Computed values

Crystal	Symmetry	Case	measured	Functional	Remark	Result
tetragonal HfO₂(100) slab	-	8.9 Å thick layer	-	DFT (PBEsol)	-	nearest-neighbor distance averaged over all atoms 2.042 Å; film thickness measured between the outermost atomic centers 7.245 Å; separation of the closest pair of atoms 1.998 Å
Zr₂CN	P4/mmm	-	-	PET-OMat-S (machine-learned potential)	-	formation enthalpy -1.42 eV per atom
Sn₃SSe₅	P31m	two-dimensional crystal, layer number N = 1	-	PBE0@PBE	doubtful	CBM depth below vacuum 4.71 eV
MoVSSe₃	P3m1	neutral v_Se center (site 3 of 3), 24-atom supercell, elemental reference states	-	MACE-MPA-0 (machine-learned potential)	doubtful: it includes the strain energy of another functional's geometry	defect formation enthalpy ΔH_f 2.07 eV
W2S3Se	P2/m	sheet, 1 layer	-	PBE+D3(BJ)	-	nearest-neighbor distance averaged over all atoms 2.429 Å; vertical height h between the lowest and highest atoms 3.311 Å; a-axis lattice constant 3.189 Å; b-axis length 5.517 Å
metacinnabar (HgS)	-	Se_S center, 1 out of 16	-	DFT (PBEsol)	-	a-axis lattice constant 5.904 Å; average distance from the dopant site to its 4 nearest neighbors 2.644 Å; relative variation of the volume per atom 0.789 %
c-Si	-	neutral Hᵢ center, 32-atom supercell, elemental reference states	-	DFT (PBE)	-	defect formation enthalpy ΔH_f 1.50 eV
Be₂MnCo(110) slab	Fm3̄m	5.6 Å thick layer	-	DFT (PBE)	-	magnetic moment per atom 0.89 μB per atom
BaGeO3	P212121	(001) surface, 19.3 Å film	-	LAK	-	valence band maximum below the vacuum level 5.48 eV
scheelite-type PbWO₄(001) slab	-	6.0 Å thick layer	bulk PbWO4 (I41/a): optical gap = 4.3 eV (exciton peak from polarized reflectivity)	PBE0@PBE	-	calculated VBM–CBM gap 5.49 eV
Zr₂PdZn(110) slab	P4/mmm	9.5 Å thick layer	-	revPBE	-	calculated VBM–CBM gap 0.00 eV
InAlS₃	R3c	Ge_In center, 1 out of 6	-	DFT (PBEsol)	-	calculated largest eigenvalue gap in the neighborhood of the Fermi level 0.631 eV; calculated energy of the lowest unoccupied state relative to the highest occupied state 0.000 eV